Computed values

According to LDA, a nanosheet of WSeTe (+4.8% biaxial strain in its plane) (remark: without LO-TO splitting) has an ω_max(Γ) of 273 cm⁻¹.
According to PBEsol, MoN (space group P63/mmc) (-2.4% biaxial strain in the (0001) plane, other dimensions held) (remark: without LO-TO splitting) has an ω_max(Γ) of 671 cm⁻¹.
At the r2SCAN level, fluorite-type CoSi₂ (space group Fm3̄m, no. 225) (-1.5% biaxial strain in the (111) plane, other dimensions held) (remark: without LO-TO splitting) shows an ω_max(Γ) of 374 cm⁻¹.
At the LDA level, trigonal GeSSe (space group P3m1, no. 156) (remark: without LO-TO splitting) shows an ω_max(Γ) of 352 cm⁻¹.
At the PBE level, orthorhombic Ga₄AsBi₃ (space group Amm2, no. 38) (on the lattice of Ga4AsSb3) (remark: without LO-TO splitting) shows an ω_max(Γ) of 232 cm⁻¹.
According to SevenNet-l3i5 (machine-learned potential), tetragonal BiThSe (space group P4/nmm, no. 129) (on the lattice of ThSbSe) (remark: without LO-TO splitting) has an ω_max(Γ) of 162 cm⁻¹.
At the MACE-MPA-0 (machine-learned potential) level, TaNbC (space group P3m1) (remark: without LO-TO splitting) shows an ω_max(Γ) of 560 cm⁻¹.
According to Stillinger-Weber (force field), orthorhombic ZnHg₂Te₃ (space group Imm2, no. 44) (+1.5% biaxial strain in the (010) plane, other dimensions held) (remark: without LO-TO splitting) has an ω_max(Γ) of 251 cm⁻¹.
According to PET-OMAD-S (machine-learned potential), monoclinic TaSi₅Ge₆ (space group C2, no. 5) (remark: without LO-TO splitting) has an ω_max(Γ) of 385 cm⁻¹.
At the PBEsol+D3 level, trigonal Se (space group P3221) (remark: without LO-TO splitting) shows an ω_max(Γ) of 200 cm⁻¹. As measured, it has a highest zone-centre phonon of 237 cm⁻¹ (trigonal, A1 mode, Raman scattering).
At the PBEsol level, tetragonal LiNaAsPN₄ (space group I4̄, no. 82) (remark: without LO-TO splitting) shows an ω_max(Γ) of 946 cm⁻¹.
At the MACE-MPA-0 (machine-learned potential) level, trigonal Al₂PSb (space group P3m1, no. 156) (remark: without LO-TO splitting) shows an ω_max(Γ) of 394 cm⁻¹.
According to r2SCAN+rVV10, orthorhombic SnO (space group Pmn2₁, no. 31) (-1% biaxial strain in the (010) plane) (remark: without LO-TO splitting) has an ω_max(Γ) of 526 cm⁻¹.
At the LDA level, rock-salt InN (space group Fm-3m) (on the lattice of ScN) (remark: without LO-TO splitting) shows an ω_max(Γ) of 418 cm⁻¹. Experiment gives InN (F-43m) a highest zone-centre phonon of 457 cm⁻¹ (film, Raman scattering).
At the PET-OMat-S (machine-learned potential) level, rhombohedral Sn₂SSe (space group R3̄m, no. 166) (-0.5% biaxial strain in the (11-20) plane) (remark: without LO-TO splitting) shows an ω_max(Γ) of 171 cm⁻¹.
At the r2SCAN level, rhombohedral Al₂NP (space group R3m, no. 160) (remark: without LO-TO splitting) shows an ω_max(Γ) of 658 cm⁻¹.
At the MACE-MPA-0 (machine-learned potential) level, orthorhombic PdPtNi₂ (space group Pmmm, no. 47) (remark: without LO-TO splitting) shows an ω_max(Γ) of 220 cm⁻¹.
According to PET-OMat-S (machine-learned potential), hexagonal Cu₂SeTe (space group P6̄m2, no. 187) (remark: without LO-TO splitting) has an ω_max(Γ) of 163 cm⁻¹.
At the PET-OMat-S (machine-learned potential) level, hexagonal ZrCo₆SiGe₅ (space group P6̄m2, no. 187) (remark: without LO-TO splitting) shows an ω_max(Γ) of 387 cm⁻¹.
According to PBEsol, 4H-SiC (at 6 GPa) (remark: without LO-TO splitting) has an ω_max(Γ) of 936 cm⁻¹. In the lab, SiC (3-layer polytype, F-43m) at ambient pressure shows a highest zone-centre phonon of 795 cm⁻¹ (Raman).
At the PBEsol level, a nanosheet of TiS₂ (remark: without LO-TO splitting) shows an ω_max(Γ) of 387 cm⁻¹.
According to SevenNet-0 (machine-learned potential), Nb2S5 (space group I4/mmm) (remark: without LO-TO splitting) has an ω_max(Γ) of 489 cm⁻¹.
At the MACE-MPA-0 (machine-learned potential) level, monoclinic AlGeSiO₆ (space group P2, no. 3) (remark: without LO-TO splitting) shows an ω_max(Γ) of 1028 cm⁻¹.
According to MACE-MPA-0 (machine-learned potential), monoclinic Al₂Ga₂AsSb₃ (space group Pm, no. 6) (remark: without LO-TO splitting) has an ω_max(Γ) of 311 cm⁻¹.